formula & symmetry & case & theory & calculated smallest direct gap [eV] & experiment \\
\hline
beta-zirconium nitride iodide & - & -0.5% isotropic strain within the (0001) plane & PBE+D3(BJ) & 1.754 & - \\
N$_2$PbZr & P4/nmm & - & r²SCAN & 0.993 & - \\
chalcopyrite magnesium silicon nitride & I$\bar{4}$2d & - & HSE06@PBE & 4.974 & MgSiN2 (Pna21): smallest direct gap = 6.35 eV (film, optical transmittance) \\
lanthanum aluminum oxide & P3m1 & - & HSE & 4.234 & LaAlO3 (perovskite, R-3c): band gap = 5.6 eV \\
MoS$_3$TeW & P3m1 & -3% isotropic strain within the (0001) plane & HSE & 1.485 & - \\
ordered Sn$_{0.2}$Si$_{0.8}$ & Cm & - & GGA-PBE & 0.509 & - \\
tetragonal CdTeMoO$_6$ & #113 & - & PBE+D3(BJ) & 3.236 & band gap = 3.59 eV (tetragonal) \\
C$_2$N$_2$S$_2$Sr & C2/c & -2.4% strain applied along the [010] axis & HSEsol & 4.878 & - \\
Nb$_2$Pd$_3$Se$_8$ & Pbam & -3.6% uniaxial deformation along [100], cell otherwise fixed & GGA-PBEsol & 0.464 & - \\
ordered In$_{0.5}$Ga$_{0.5}$N & P3m1 & +2% biaxial (0001) strain at constant perpendicular cell length & GW (G0W0@PBE) & 0.384 & In0.5Ga0.5N (alloy, wurtzite, P63mc): band gap = 1.75 eV (film, 295 K, optical absorption) \\
ordered MoSe$_{0.5}$Te$_{1.5}$ & P3m1 & -0.75% isotropic strain within the (0001) plane & HSE06@PBE & 1.521 & - \\
aluminium oxide & R$\bar{3}$ & -4.5% isotropic strain within the (0001) plane & GGA-PBE & 6.388 & unstrained Al2O3 (α, R-3c): band gap = 8.7 eV (single crystal) \\